Computed values

L10 AuCu (space group P4/mmm), under 6 GPa; DFT (PBEsol); (V − V_0)/V_0: -3.165 %
Cr₃Sn (space group Pm3̄n); DFT (PBEsol); bulk elastic modulus: 218 GPa
GaBP₂ (space group P4̄m2); DFT (PBEsol); Debye temperature from elastic wave velocities: 618.1 K
PdIn (space group Pm3̄m); rVV10; basal-plane resistivity scaling figure of merit (ρ_0λ): 9.202 10⁻¹⁶ Ω m²; ρλ along the c-axis: 9.201 10⁻¹⁶ Ω m²
BAlN₂ (space group P4̄m2); DFT (PBEsol) (remark: doubtful); harmonic mean of the directional hole effective masses: 0.714 m₀
InGaN₂ (space group R3m); DFT (PBEsol); a: 3.350 Å; unit-cell parameter c: 16.55 Å; density ρ: 6.583 g cm⁻³; average nearest-neighbor distance ⟨d_NN⟩: 1.992 Å; shortest In–neighbor distance in the first coordination shell: 2.106 Å; maximum first-shell bond length around indium: 2.167 Å
tetragonal PbTiO3 (space group P4mm), +1.6% biaxial strain in the (001) plane; DFT (PBEsol); bulk elastic modulus: 94 GPa; vs measured: unstrained PbTiO3 (tetragonal perovskite, P4mm): bulk modulus = 85.7 GPa (X-ray diffraction)
rock-salt BaSe (space group Fm-3m), -1.5% uniaxial strain along [110], other dimensions held; HSE06@PBE; computed E_gap: 2.65 eV; vs measured: unstrained BaSe (Fm-3m): band gap = 3.7 eV
Zr₂CP (space group P3̄m1); DFT (r2SCAN); lowest optical phonon frequency at Γ (imaginary shown as negative): 168.6 1/cm; 300 K lattice-scattering resistivity in the basal plane: 105.7 μΩ·cm; phonon-induced electrical resistivity in the c direction at 300 K: 127.9 μΩ·cm; electron-phonon coupling strength λ: 1.587; electron mean free path (EMFP) at 300 K: 1.732 nm
inverse perovskite Sc₃InN; DFT (PBE); DOS within ~0.2 eV of E_F: 0.466 states/eV per atom
calcite-type cadmium carbonate, [0001] axis strained uniaxially by -0.75%; DFT (PBEsol); a: 4.962 Å; unit-cell parameter c: 16.10 Å; density ρ: 5.005 g cm⁻³; average nearest-neighbor distance ⟨d_NN⟩: 1.492 Å; shortest Cd–neighbor distance in the first coordination shell: 2.295 Å; maximum first-shell bond length around cadmium: 2.295 Å; vs measured: unstrained CdCO3 (R-3c): a = 4.92, c = 16.296 Å (X-ray powder diffraction); unstrained CdCO3 (hexagonal, R-3c): density = 5.026 g/cm³
zincite (zinc oxide), [0001] axis strained uniaxially by +1%; DFT (PBEsol) (remark: without LO-TO splitting); highest Γ-point phonon frequency: 531 1/cm; vs measured: unstrained ZnO (P63mc): highest zone-centre phonon = 551.7 cm⁻¹ (single crystal, 10 K, inelastic neutron scattering)
Ca₄Te₃S (space group Pm3̄m); DFT (LDA) (remark: doubtful: it includes the strain energy of another functional's geometry); enthalpy of mixing ΔH_mix from the Fm3̄m end members CaS and CaTe: 82.18 meV/atom
GaAlP₂ (space group P3m1); PBEsol on HSE06 bands+SOC; basal-plane hole mobility at 300 K: 189.8 cm² V⁻¹ s⁻¹; 300 K hole mobility along the crystallographic c axis: 115.4 cm² V⁻¹ s⁻¹; μ_h along the stress axis at 300 K: 115.4 cm² V⁻¹ s⁻¹; mean transverse hole mobility μ_h (⊥ loading axis, T = 300 K): 189.8 cm² V⁻¹ s⁻¹
ZnTe (zinc telluride) (space group F4̄3m); Stillinger-Weber (force field); average volume per atom: 28.4 Å^3/atom; vs measured: volume = 28.22 Å³/atom (diffraction)
TaNbP₂ (space group P6̄m2); DFT (PBEsol); lowest optical phonon frequency at Γ (imaginary shown as negative): 189.2 1/cm
Pt (space group Fm-3m); PBE+SOC (remark: doubtful); DOS within ~0.4 eV of E_F: 1.381 states/eV per atom
graphite (carbon) (space group P6₃/mmc), (0001) in-plane biaxial strain of +1.5%, no out-of-plane cell relaxation; rev-vdW-DF2; computed E_gap: 0.00 eV; vs measured: unstrained C (graphite, P63/mmc): band gap = 0.0 eV (0 K)
TiMo (space group Pm-3m); DFT (PBEsol); average volume per atom: 15.3 Å^3/atom
LaIn₃ (space group Pm3̄m), [110] axis strained uniaxially by +4.5%; PET-OMAD-S (machine-learned potential); average volume per atom: 26.4 Å^3/atom
ZnSiN₂ (zinc silicon nitride) (space group P3m1); DFT (PBEsol); lowest optical phonon frequency at Γ (imaginary shown as negative): 162.1 1/cm
Ti₂HfC₃ (space group I4/mmm); PET-OMAD-S (machine-learned potential); Voigt–Reuss–Hill shear modulus: 163.2 GPa; isotropic Young's modulus in the Voigt–Reuss–Hill (VRH) scheme: 399.9 GPa; elastic constant C11: 452.5 GPa; elastic constant C12: 169.7 GPa; elastic constant C13: 101.2 GPa; elastic constant C33: 532.7 GPa
VZr2N3 (space group P-3m1); WC (remark: doubtful: it includes the strain energy of another functional's geometry); E_form: -1.85 eV atom⁻¹
cubic cesium silver antimony chloride; DFT (LDA); average volume per atom: 28.0 Å^3/atom; vs measured: volume = 30.32 Å³/atom (213 K, diffraction)
BaGaGeH (space group P3m1); DFT (r2SCAN); average volume per atom: 21.4 Å^3/atom
rock-salt potassium bromide, under 3 GPa; DFT (PBE); bulk elastic modulus: 27 GPa; vs measured: KBr (Fm-3m) at ambient pressure: bulk modulus = 14.8 GPa
Hf₂NbC₂N (space group P3m1); DFT (PBEsol); E_form: -1.15 eV atom⁻¹
YC₆ (space group Pm3̄m); SCAN; average volume per atom: 9.6 Å^3/atom
YNi₂ (space group Fd3̄m); DFT (PBEsol); isotropic Poisson ratio (VRH): 0.324; polycrystalline longitudinal elastic wave velocity v_l: 5.111 km/s; transverse elastic wave velocity in the polycrystal: 2.606 km/s; Debye temperature from elastic wave velocities: 354.9 K; vs measured: YNi2 (F-43m): Debye temperature = 295 K (polycrystal, calorimetric, Cp/T against T² below 4 K)
TaGa3 (space group I4/mmm); DFT (PBEsol) (remark: without LO-TO splitting); highest Γ-point phonon frequency: 227 1/cm
CsCl-type YMg; DFT (PBEsol); DOS within ~0.2 eV of E_F: 1.240 states/eV per atom; Fermi velocity averaged over the Fermi surface: 2.918 10⁵ m/s; Voigt–Reuss–Hill shear modulus: 21.50 GPa; isotropic Young's modulus in the Voigt–Reuss–Hill (VRH) scheme: 55.33 GPa; elastic constant C11: 54.15 GPa; elastic constant C12: 37.85 GPa; vs measured: shear modulus = 26.8 GPa (Voigt average from measured stiffnesses), C11 = 53.3 GPa, C12 = 36.4 GPa
zinc-blende boron arsenide; HSE06@PBE; computed E_gap: 1.83 eV; vs measured: band gap = 1.82 eV (cubic (zinc blende), single crystal, 300 K, UV-visible absorption)